Computed values

| crystal | symmetry | system | observed | functional | remark | result |
|---|---|---|---|---|---|---|
| ordered InCl₀.₇₅Br₀.₂₅ | P4/mmm, no. 123 | pressure: 4.5 GPa | - | HSEsol | - | calculated direct band gap 0.820 eV |
| Ag₂SnBr₆ | Fm-3m, no. 225 | - | - | PBEsol | - | calculated band gap 0.43 eV |
| ordered Zr₀.₅Ti₀.₅O₂ | I-4m2, no. 119 | under biaxial strain of -2% in the (001) plane | - | PBEsol | - | εzz (z normal to the (001) plane) 2.901 % |
| HfNiSn | F-43m, no. 216 | with the lattice vectors of HfPdSn | - | PBE | - | lowest zone-centre optic mode frequency (negative when imaginary) 132.4 1/cm |
| CaCdO₂ | P4/mmm, no. 123 | - | - | LDA | - | atomic volume 13.7 Å^3/atom |
| CrMoN₂ | P-3m1, no. 164 | P-3m1-type order, 12% pairs of dissimilar atoms | - | MACE-MPA-0 (machine-learned potential) | - | atomic volume 9.3 Å^3/atom |
| moncheite (PtTe₂) | - | - | volume 24.43 Å³/atom (diffraction) | revPBE | - | atomic volume 27.5 Å^3/atom |
| PtRhCu₂ | C2/m, no. 12 | - | - | SevenNet-0 (machine-learned potential) | - | GH 56.01 GPa; VRH-averaged elastic modulus E 153.7 GPa; Poisson's ratio νH in the Hill approximation 0.372; longitudinal acoustic velocity (polycrystalline average) 4.613 km s⁻¹; transverse wave speed cT in a polycrystalline solid 2.082 km s⁻¹; Debye temperature from elastic wave velocities 292.4 K |
| ordered Ga₀.₅Al₀.₅N | P3m1, no. 156 | under biaxial strain of +1% in the (0001) plane | - | GW (G0W0 from PBE) | - | calculated band gap 4.01 eV |
| zinc-blende GaP | F-43m | +1.2% biaxial strain in the (001) plane | GaP (F-43m): electron mass 0.25 m_e (n-type, cyclotron mass, B along [100], pulsed-field cyclotron resonance) | PBEsol+D3 | doubtful | effective mass of electrons 0.09 m₀ |
| Al₆Ga₂P₇N | Cm, no. 8 | - | - | HSE06@PBE | - | calculated band gap 1.32 eV |
| PbSi₃C₂Ge₂ | P3m1, no. 156 | - | - | PBE | - | DOS within ~0.2 eV of EF 0.181 states/eV per atom |
| ordered PbS₀.₅Se₀.₅ | C2/m, no. 12 | - | PbS0.5Se0.5 (alloy, Fm-3m): band gap 0.33 eV (300 K) | PBEsol | - | calculated band gap 0.19 eV |
| CSi5N8 | R-3m | - | - | GFN1-xTB (tight binding) | - | lowest zone-centre optic mode frequency (negative when imaginary) -699.4 1/cm |
| Mg2ZnO3 | P-3m1 | +2% uniaxial strain along [0001] | - | PBE | - | effective mass of electrons 0.29 m₀ |
| PdPtTe₂ | Pmmm, no. 47 | uniaxial ε_[001] = +3%, ε⊥ = 0 | - | PBEsol | - | mean distance to the closest neighbouring atom 2.636 Å; shortest bond length from Pd to its first coordination sphere 2.653 Å; largest Pd–ligand distance in the first coordination shell 2.653 Å |
| Mn₆IrPt | P-6m2, no. 187 | under biaxial strain of +1% in the (0001) plane | - | vdW-DF-C09 | doubtful: it includes the strain energy of another functional's geometry | energy difference ΔE with respect to the unstrained lattice 13.21 meV atom⁻¹ |
| BaSnZr₂O₆ | P4/mmm, no. 123 | pressure: 4 GPa | - | PBE | - | calculated band gap 3.18 eV |
| Ti₆BSi₂ | P-62m, no. 189 | under biaxial strain of +1% in the (0001) plane | - | PET-OMAD-S (machine-learned potential) | - | energy difference ΔE with respect to the unstrained lattice 2.316 meV atom⁻¹; mean in-plane stress (negative in compression) 2.595 GPa |
| Mg4TeSe3 | P-43m | - | - | PBEsol | - | E_form -1.10 eV/atom |
| ordered Si₀.₅Ge₀.₅ | R3m, no. 160 | under biaxial strain of +0.5% in the (0001) plane | - | r2SCAN | - | lowest zone-centre optic mode frequency (negative when imaginary) 98.06 1/cm |
| In₇Sb₅As₂ | R3m, no. 160 | - | - | PBEsol | - | theoretical density 5.652 g/cm3; mean distance to the closest neighbouring atom 2.748 Å; a-axis lattice constant 4.531 Å; cell parameter along the c axis 77.45 Å; avg. NN distance at the Sb site (4 neighbors) 2.803 Å |
| Sr₂AsF | P4/mmm, no. 123 | under biaxial strain of -3% in the (001) plane | - | PBEsol | - | εzz (z normal to the (001) plane) 0.733 % |
| ScSbSe₂Te | - | isolated sheet | - | PBEsol | doubtful | E_vac − E_CBM 4.08 eV |